PdCoF4 (space group Cmmm) by PBE -> volume per atom 13.3 Å³/atom
zinc-blende HfC (space group F-43m), pressure: 8 GPa by PET-MAD-S 1.6+D3(BJ) (machine-learned potential) -> volume per atom 15.0 Å³/atom
CuPt-ordered In0.5Ga0.5P by MACE-MPA-0 (machine-learned potential) -> volume per atom 23.9 Å³/atom
matlockite-type BaFBr (space group P4/nmm) by PBEsol -> volume per atom 24.6 Å³/atom [observed: volume = 25.20 Å³/atom (diffraction)]
Sb2O5 (space group Cmmm) by PBEsol -> volume per atom 13.8 Å³/atom [observed: Sb2O5 (C2/c): volume = 11.37 Å³/atom (diffraction)]
CoInNi (space group P3m1) by rSCAN -> volume per atom 14.6 Å³/atom
rutile GeO2 (space group P4_2/mnm), under biaxial strain of +2.25% in the (001) plane by rigid-ion Morse (force field) -> volume per atom 9.7 Å³/atom [observed: unstrained GeO2 (P42/mnm): volume = 9.20 Å³/atom (diffraction)]
rock-salt ZnO (space group Fm-3m) by LDA -> volume per atom 9.5 Å³/atom [observed: ZnO (P63mc): volume = 11.90 Å³/atom (293 K, diffraction)]
VTaO5 (space group I4mm) by SevenNet-l3i5 (machine-learned potential) -> volume per atom 17.6 Å³/atom [observed: VTaO5 (Pnma): volume = 16.19 Å³/atom (diffraction)]
GaAl2NP2 (space group P3m1) by PBEsol+D3(BJ) -> volume per atom 16.5 Å³/atom
Be3CdTe4 (space group P-43m) by PBEsol -> volume per atom 24.9 Å³/atom
Ruddlesden-Popper ZrSr2O4 (space group I4/mmm), under biaxial strain of +0.8% in the (001) plane by PET-MAD-S 1.6 (machine-learned potential) -> volume per atom 15.6 Å³/atom